| Compound | Symmetry | Case | measured | Functional | Cell volume per atom [A^3/atom] |
|---|---|---|---|---|---|
| SnGe₄Si | Imm2 | 4.5 GPa | - | MACE-MPA-0 (machine-learned potential) | 23.2 |
| Ni₂Si | Pmmn | - | Ni2Si (P63/mmc): volume = 10.51 Å³/atom (diffraction) | AM05 | 10.7 |
| Sc2AlN3 | I4/mmm | - | - | vdW-DF-C09 | 10.4 |
| thortveitite-type Sc₂Ge₂O₇ | - | - | - | r²SCAN | 12.5 |